We ran r2SCAN-L on BaIr$_{2}$Sn$_{2}$ [Cmme, #67] and found that its DOS near E$_{F}$ (about ±0.4 eV) is 0.594 states/eV per atom.
When AgGeSiP$_{3}$ [Cm, #8] is calculated with PET-MAD-S 1.6 (machine-learned potential), the cell volume per atom is 20.2 Å^3/atom.
We ran DFT (PBEsol) on arsenic on the sulfur site (site 1 of 5) in Cd$_{5}$ZnS$_{5}$Se [Cm, #8] (doped with 6.67% arsenic) (remark: doubtful: the moment doesn't fit the electron count, so bands are partly filled on this k-mesh) and found that its calculated largest energy gap near the Fermi level is 0.725 eV and its calculated highest occupied to lowest unoccupied eigenvalue gap is 0.000 eV.
We ran HSE06 hybrid DFT on the (100) surface of Pd2Ge3 [Pnma] (8.4 Å film) and found that its calculated E$_{gap}$ is 0.00 eV.
When a two-dimensional structure of Ca$_{2}$HgBr$_{6}$ [C2/m, #12] (3-layer-thick film) is calculated with r2SCAN+D3(BJ) (remark: doubtful), the hole effective mass (harmonic mean over directions) is 0.878 m_0.
When the (001) surface of Ti3Pd4 [I4/mmm] (10.2 Å film) is calculated with MS-PBEl, the calculated E$_{gap}$ is 0.00 eV.
When a (001)-oriented surface of KInSe [Cmcm, #63] (13.0 Å thick) is calculated with r2SCAN meta-GGA, the calculated E$_{g}$ (direct) is 0.849 eV.
When germanium on the aluminum site in NbCo$_{4}$Al [F$\bar{4}$3m, #216] (1-in-4 replacement) is calculated with r2SCAN meta-GGA, the unit-cell parameter a is 6.688 Å, the average distance from the dopant site to its 16 nearest neighbors is 2.812 Å and the ΔV$_{atom}$/V$_{atom}$ is -0.028 %.
We ran DFT-LDA on a neutral mercury-site vacancy (site 1 of 3) in Hg$_{5}$O$_{4}$Cl$_{2}$ [Ibam, #72] (44 atoms per supercell) and found that its total spin moment m$_{s}$ of the cell is 0.000 μ_B and its largest local magnetic moment (spin contribution) is 0.000 μ_B.
When the (101) surface of Zr2Sn [I4/mcm] (10.9 Å film) is calculated with HSE06 hybrid DFT, the DOS near E$_{F}$ (about ±0.2 eV) is 0.511 states/eV per atom.
When a neutral fluorine-site vacancy (4-fold site) in AgNi$_{2}$GaF$_{8}$ [Cmmm, #65] (24-atom supercell, referenced to the pure elements) is calculated with HSE06 hybrid DFT (remark: doubtful: it includes the strain energy of another functional's geometry), the formation energy E$_{f}$ is 3.65 eV.
We ran DFT (PBEsol) on Y$_{2}$RuNi [P4/mmm, #123] and found that its unit-cell parameter a is 3.366 Å, its c-axis lattice parameter is 6.620 Å, its density is 7.475 g/cm3, its mean NN distance is 2.898 Å and its minimum distance between any two atoms is 2.897 Å.
When neutral antisite calcium on the barium sublattice in BaSrCa$_{2}$Pt [P4/mmm, #123] (30 atoms per supercell) is calculated with HSE06 hybrid DFT, the DOS near E$_{F}$ (about ±0.4 eV) is 0.629 states/eV per atom.
When a (10$\bar{1}$0) slab of Ca$_{3}$Mg$_{3}$In$_{2}$Ga (about 14 Å thick, orientation given in the ordered crystal's axes, with barium in place of the outermost calcium) is calculated with HISS, the work function φ is 2.63 eV.
We ran MACE-MPA-0 (machine-learned potential) on Ti substituting for Zr (4-fold site) in Zr3GeO8 [I-42m] (1 in 6) and found that its substitutional energy is 1.23 eV.
When Sc$_{2}$InS$_{4}$ [I4$_{1}$/amd, #141] is calculated with optB88-vdW, the DOS near E$_{F}$ (about ±0.4 eV) is 0.411 states/eV per atom.
We ran HSE06 hybrid DFT on IrCo$_{2}$Pt [P4/nmm, #129] (remark: doubtful: the result may owe much to the strain of another method's geometry) and found that its total magnetic moment per atom is 1.41 Bohr magnetons per atom.
We ran HSE06 hybrid DFT on a (110)-oriented surface of Fe$_{3}$Ni$_{8}$ [C2/m, #12] (9.5 Å thick) (remark: doubtful: the cells may be in different spin or electronic states, so their differences needn't come from the stated change) and found that its total magnetic moment per atom is 1.46 Bohr magnetons per atom.
When Ba$_{6}$RuPtPd$_{8}$Au$_{8}$ [P2, #3] is calculated with DFT (PBEsol), the heat of formation is -0.48 eV per atom.
When the (010) surface of FeCo5 [Cmmm] (5.3 Å film) is calculated with r2SCAN meta-GGA, the work function φ is 4.46 eV.
When carbon on the nitrogen site (site 3 of 4) in NbW$_{3}$Al$_{2}$N$_{6}$ [R3, #146] (doped with 5.56% carbon) is calculated with r2SCAN meta-GGA, the average distance from the dopant site to its nearest neighbor is 2.006 Å.
When Ba8Au2P [C2/m] is calculated with r2SCAN meta-GGA, the DOS near E$_{F}$ (about ±0.4 eV) is 1.074 states/eV per atom.
We ran AM05 on the (100) surface of Fe5B2 [Cmmm] (5.8 Å film) (remark: doubtful: it includes the strain energy of another functional's geometry) and found that its γ$_{surf}$ is 3.43 J/m².
When Cs$_{2}$NbBr$_{2}$I$_{4}$ [I4/mmm, #139] is calculated with r2SCAN meta-GGA, the unit-cell parameter a is 8.230 Å and the c-axis lattice parameter is 11.09 Å.
We ran r2SCAN meta-GGA on Pd$_{2}$Cu$_{2}$Sn [C2/m, #12] and found that its cell volume per atom is 14.7 Å^3/atom.
We ran r2SCAN meta-GGA on Pb substituting for Pt in Fe2Co2PtNi7 [P4/mmm] (1 in 4) and found that its DOS near E$_{F}$ (about ±0.4 eV) is 0.778 states/eV per atom, its spin polarization ratio near the Fermi energy is -60.83 %, its total spin moment m$_{s}$ of the cell is 57.34 μ_B and its largest local magnetic moment (spin contribution) is 3.096 μ_B.
When MgSc$_{2}$Co [P4/mmm, #123] is calculated with HSE06 hybrid DFT, the calculated E$_{gap}$ is 0.00 eV.
When ordered Cd$_{0.2}$Hg$_{0.8}$Te [Imm2, #44] is calculated with vdW-DF3-opt1, the calculated E$_{gap}$ is 0.00 eV. In experiments on Cd0.2Hg0.8Te (alloy, F-43m), the band gap is 0.15 eV (295 K, standard empirical value).
We ran DFT (PBEsol) on sulfur on the fluorine site in a sheet of AcFBrI (1-in-9 replacement) (remark: doubtful) and found that its electron affinity χ is 5.70 eV.
When the (001) surface of BaTeS3 [Pnma] (11.0 Å film) is calculated with SG4 (remark: doubtful: it includes the strain energy of another functional's geometry), the γ$_{surf}$ is 0.23 J/m².
When V$_{4}$AlC$_{2}$P [P$\bar{6}$m2, #187] is calculated with DFT (PBEsol), the c$_{33}$ is 360.1 GPa, the c$_{44}$ is 186.0 GPa, the Poisson's ratio ν$_{H}$ in the Hill approximation is 0.206, the v$_{L}$ (polycrystal) is 8.769 km/s, the shear sound speed (polycrystalline) is 5.337 km/s and the Debye temperature derived from elastic moduli is 783.4 K.
When a (100)-oriented surface of Ta$_{5}$Pt [C2/m, #12] (14.4 Å thick) is calculated with HSE06 hybrid DFT (remark: doubtful: it includes the strain energy of another functional's geometry), the γ$_{surf}$ is 3.73 J/m².